Simulation summary

| crystal | space group | case | theory | remark | electron affinity (EA) [eV] | experimental value |
|---|---|---|---|---|---|---|
| ordered InTe0.5Se0.5 | - | nanosheet | r2SCAN+D3(BJ) | doubtful | 4.06 | - |
| GaSe (gallium monoselenide) | P-6m2 | nanosheet, 1L | optB86b-vdW | - | 4.03 | GaSe (phase not stated): electron affinity = 3.35 eV |
| ZnBeO2 | I-42d | (110) facet, 9.1-Å-thick slab | LDA | - | 4.03 | - |
| CdSn5O6 | Pmm2 | sheet, 2 layers | r2SCAN+D3(BJ) | doubtful | 3.25 | - |
| SnCdPAs | R3m | (11-20) facet, 8.5-Å-thick slab | PBE | - | 4.48 | - |
| ordered GaP0.8As0.2 | Imm2 | (100) facet, 7.9-Å-thick slab | LDA | - | 4.23 | - |
| anti-CdCl2-type Cs2O | R-3m | (11-20) surface, 8.2 Å film | PBEsol | - | 1.28 | Cs2O (R-3m): electron affinity = 0.6 eV (n-type) |
| diamond-cubic germanium | - | (111) facet, 19.7 Å layer with hydrogen surface passivation | PBE+D3 | - | 4.09 | - |
| IrSbTe | Pca21 | (100) facet, 12.8-Å-thick slab | PBEsol | - | 4.65 | - |
| ZnSnS2 | - | substitutional In on the Sn site in a sheet, 11.1% In doping | PBE | doubtful | 5.38 | - |
| Ge2Si | C2/m | (100) surface, 6.0 Å film, hydrogen-capped | HSE06@PBE | - | 2.84 | - |
| BAlNP | R3m | (11-20) facet, 9.5-Å-thick slab | WC | - | 4.09 | - |
| BAl2P2As | Imm2 | (100) surface, 9.2 Å film | r2SCAN | - | 4.56 | - |
| Ge2PBr | - | substitutional I on the Br site in a sheet, site fraction 1/8 | HSE06@PBE | doubtful | 3.92 | - |
| β-disilver selenide | - | (001) facet, 3.8-Å-thick slab | PBEsol | - | 3.97 | - |
| Ga2InAs3 | Cmc21 | (010) facet, 10.6-Å-thick slab | r2SCAN | - | 3.95 | - |
| CdInAlO4 | R3m | (11-20) surface, 6.6 Å film | PBEsol | - | 4.78 | - |
| 1T-hafnium(IV) selenide | P-3m1 | nanosheet, 1L | PBE0@PBE | - | 4.31 | - |
| AlTlPAs | P3m1 | (11-20) facet, 8.2-Å-thick slab | PBEsol | - | 4.17 | - |
| BiSb3S3Te3 | - | neutral vacancy on the S sublattice (next to 1 Bi and 2 Sb) in a sheet, 20-site supercell | HSE06@PBE | doubtful | 3.93 | - |
| Mo2S3Se | Pmn21 | sheet, 1 layer | HSE06@PBE | doubtful | 3.82 | - |
| zinc-blende ZnSe | F-43m | (110) facet, 12.0-Å-thick slab | PBEsol | - | 3.96 | electron affinity = 4.12 eV ((110) face, photoemission ionisation energy minus band gap) |
| ordered SiAs0.5P0.5 | - | neutral As antisite on the P site (site 1 of 3) in a sheet, 36-site supercell | HSE03 | doubtful | 3.64 | - |
| CdSbSe3 | C2/m | sheet, 1 layer | PBE0@PBE | - | 4.30 | - |